crystal	space group	case	theory	remark	result	measured
monoclinic K2 Se4 Sn1 Th1	P2/m	-	GGA-PBEsol	-	hole mass (harmonic mean over directions) 0.537 m_e; shear modulus (Hill average) 19.92 GPa; Young's modulus (Hill average) 50.21 GPa; Poisson's ratio (Hill average) 0.260; longitudinal speed of sound in a polycrystal 3.472 km/s; transverse speed of sound in a polycrystal 1.978 km/s	-
rhombohedral sodium hexachlorozirconate	R-3	-	LDA	-	lowest optical phonon at the zone centre (negative if imaginary) 41.43 cm⁻¹	-
PdAg5	Cmmm	+0.8% biaxial strain in the (100) plane	r²SCAN	-	lowest optical phonon at the zone centre (negative if imaginary) 93.06 cm⁻¹	-
arsenopyrite-type FeAsSe	-	-	DD-RSH-CAM	-	calculated smallest direct gap 0.924 eV	band gap 0.6 eV (Arrhenius slope of resistivity)
tetragonal ordered Hf<sub>0.5</sub>Zr<sub>0.5</sub>O<sub>2</sub>	I-4m2	-	r²SCAN	without LO-TO splitting	top optical phonon 645 cm-1	-
hexagonal Cu5 Sc1	P6/mmm	-	SevenNet-0 (machine-learned potential)	without LO-TO splitting	top optical phonon 311 cm-1	-
tetragonal Ga1 Ir2 Zn1	P4/mmm	-	GGA-PBEsol	-	lowest optical phonon at the zone centre (negative if imaginary) 96.45 cm⁻¹	-
BaSnF6	R-3m	+2% uniaxial strain along [11-20]	r²SCAN-L	-	energy relative to the unstrained cell 1.004 meV/atom; uniaxial stress, positive in tension 1.409 GPa	-
BaSrIn2N2	Imma	-	r²SCAN	-	energy of formation -0.54 eV/atom	-
rhombohedral Fe1 Ir4	R-3m	-	HSE03	-	density of states within about 0.2 eV of the Fermi level 0.688 states/eV per atom; spin polarisation near the Fermi level -8.33 %; largest spin moment on one atom 3.425 μB	-
hexagonal ordered Mg<sub>0.5</sub>Zn<sub>1.5</sub>Pt	P6/mmm	-	HSE	-	calculated band gap 0.00 eV	-
tetragonal Cd4 Ge1 S5	I4/mmm	-	PET-MAD-S 1.6 (machine-learned potential)	-	bulk modulus 77 GPa	-
monoclinic antimony trioxide	P2<sub>1</sub>/c	-1.2% biaxial strain in the (010) plane	rVV10	-	longest distance from O to its first shell of neighbours 2.485 Å; strain normal to the (010) plane 1.734 %	-
V3Ru	Immm	-	GGA-PBEsol	-	density of states within about 0.2 eV of the Fermi level 0.640 states/eV per atom; mean Fermi velocity 4.425 10⁵ m/s; Drude plasma energy (mean over directions) 5.844 eV; resistivity times mean free path, ρλ (mean over directions) 8.047 10⁻¹⁶ Ω m²	-
Cu3TaS2Te2	Cmm2	-	GGA-PBEsol	without LO-TO splitting	top optical phonon 403 cm-1	-
C49 TiSi2	Cmcm	+1% biaxial strain in the (100) plane	r²SCAN	without LO-TO splitting	top optical phonon 466 cm-1	-